rev-vdW-DF2 predicts that Ge2SSe (Pmn21) (-1.5% biaxial strain in the (010) plane, other dimensions held) has a m_e* of 0.27 mₑ.
r²SCAN predicts that CdHgZnTe3 (P3m1) has a mean atomic volume of 33 Å3/atom.
PW91 predicts that AlBNSb (Pmm2) (cell parameters taken from AlBNAs) has an average DOS within approximately ±0.2 eV of the Fermi level of 0.192 states/eV per atom and a mean Fermi speed of 8.191 10⁵ m/s.
r²SCAN predicts that Mo3VS8 (Pmm2) (-0.5% biaxial strain in the (010) plane) has an average DOS within approximately ±0.4 eV of the Fermi level of 0.231 states/eV per atom.
GGA-PBEsol predicts that GaCrP (gallium chromium phosphide) (P-62m) (uniaxial ε_[1-100] = +1.6%, ε_⊥ = 0) has a net magnetization of 0.2 μB per atom.
PBE+U predicts that Mn3Ag2GaO8 (manganese silver gallium oxide) (P2/c) has a cell length a of 6.103 Å, a length of lattice vector b of 6.338 Å, a c-axis length of 10.52 Å and a conventional unit cell angle β of 124.6 degrees.
MACE-MPA-0 (machine-learned potential) predicts that cubic double perovskite Ba2YNbO6 (uniaxial [111] strain of -1.5%) has a mean atomic volume of 16 Å3/atom. In experiments on unstrained Ba2YNbO6 (Fm-3m), the volume is 14.99 Å³/atom (diffraction).
DFT-LDA gives Al4P3N (P-43m) a bulk elastic modulus of 108 GPa.